DFT results

[HSE06@PBE] Na1 S2 Sb1 (C2/m): calculated E_gap = 0.76 eV [measured: Na1 S2 Sb1 (C2/c): optical gap 1.73 eV (at room temperature, by diffuse reflectance, on a powder)]
[HSE03] Ga3 Ti1 (Pm-3m), lattice fixed to that of TiAl₃: calculated E_gap = 0.00 eV [measured: unstrained Ga3 Ti1 (tetragonal, I4/mmm): band gap 0 eV (a metal, no gap)]
[vdW-DF2] C4 Cr2 Ta1 Zr1 (P2/m) (remark: not the ground state): calculated E_gap = 0.00 eV
[DFT (LDA)] Bi1 Br6 Cs1 Sn1 (P312): calculated E_gap = 2.29 eV
[HSE06+D3(BJ)] GdInCl6 (C2/c): calculated E_gap = 4.90 eV
[PBEsol+SOC] Lu1 V2 (P6/mmm), lattice fixed to that of UV₂: calculated E_gap = 0.00 eV
[DFT-r2SCAN] CoNiInSb (Pmma), -3% biaxial strain in the (100) plane: calculated E_gap = 0.00 eV
[optB86b-vdW] Br2 Fe1 (C2/m) (remark: not the ground state): calculated E_gap = 0.00 eV
[r2SCAN+SOC] Fe1 Ir2 Zn1 (P4/mmm): calculated E_gap = 0.00 eV
[HSE06+D3(BJ)] In2 S2 Te1 (R3m), ε_[0001] = -1.5%, uniaxial: calculated E_gap = 0.00 eV
[DFT (LDA)] Al1 Ga7 S3 Se5 (P3m1), under biaxial strain of +2.25% in the (0001) plane, other dimensions fixed: calculated E_gap = 0.69 eV
[DFT-HSE06] Ag2 Co1 Si1 Te4 (I-42m) (remark: doubtful): calculated E_gap = 0.73 eV
[HSE06+D3] C₁₀H₁₀O₂S₂ (C2/c), under biaxial strain of +1.5% in the (010) plane, other dimensions fixed: calculated E_gap = 4.72 eV
[MS-B86bl] Al3 Mn1 Ni2 Y3 (P-62m), -1.5% equibiaxial strain in (0001): calculated E_gap = 0.00 eV
[DFT-PBEsol] Al1 As1 Ga1 P1 (Pmm2): calculated E_gap = 1.12 eV
[DFT-HSE06] Cd4 Hg1 S4 Te1 (Imm2): calculated E_gap = 1.20 eV
[HSEsol+SOC] Nb5 Ti2 (C2/m): calculated E_gap = 0.00 eV
[DFT-HSE06] As3 B2 In2 P1 (Cm): calculated E_gap = 0.42 eV
[DFT-HSE06] Sc2SbTe (Pmmn), on the lattice of Sc2SbSe: calculated E_gap = 0.00 eV
[PBEsol+DMFT] Re1 S3 Se3 V2 (Cm), lattice fixed to that of Mo₂ReS₃Se₃: calculated E_gap = 0.00 eV
[r2SCAN+D3(BJ)] Pt1 S4 Zr1 (P2/m), ε_[001] = +1%, uniaxial: calculated E_gap = 0.94 eV
[DD-PBE0] Mn1 Na2 Se4 Sn1 (I-4): calculated E_gap = 2.02 eV
[DFT-r2SCAN] Ir2 Mo5 Ti1 (P-4m2), ε_[100] = +3%, uniaxial: calculated E_gap = 0.00 eV
[DFT-HSE06] Ba1 F6 K1 Ni1 (P312): calculated E_gap = 0.00 eV